MgZn3Se3Te [Amm2, orthorhombic]; GGA-PBEsol; average volume per atom 24.7 Å³ per atom
Ni2In-type BaF2, at 16 GPa; r²SCAN+D3(BJ); average volume per atom 14.1 Å³ per atom; vs experiment: BaF2 (Fm-3m) at ambient pressure: volume 19.86 Å³/atom (diffraction)
FeSbTe [P21/c, monoclinic], +1.5% uniaxial strain along [100]; GGA-PBEsol; average volume per atom 19.9 Å³ per atom
RuBi4Cl2 [I4/m, tetragonal]; rev-vdW-DF2; average volume per atom 29.5 Å³ per atom
Cd3SeTe2 [P-3m1]; PET-OMAD-S (machine-learned potential); average volume per atom 25.4 Å³ per atom
Mg2ZrRu4Ge [P4/mmm, tetragonal]; r²SCAN; average volume per atom 15.0 Å³ per atom
Ti2FeIr2PdAl2 [P-4m2]; TM; average volume per atom 13.8 Å³ per atom
Sc10CoRu [P-1, triclinic]; MACE-MPA-0 (machine-learned potential); average volume per atom 21.9 Å³ per atom
Co13Sn3 [Pm-3m]; PET-OMat-S (machine-learned potential); average volume per atom 12.7 Å³ per atom
CaLa2CoBi [Imma, orthorhombic]; GGA-PBEsol; average volume per atom 28.3 Å³ per atom
MoInO4 [Cmmm]; GGA-PBEsol; average volume per atom 12.0 Å³ per atom
Au5CoCu4Bi2 [Cm, monoclinic]; r²SCAN (remark: not the ground state); average volume per atom 17.5 Å³ per atom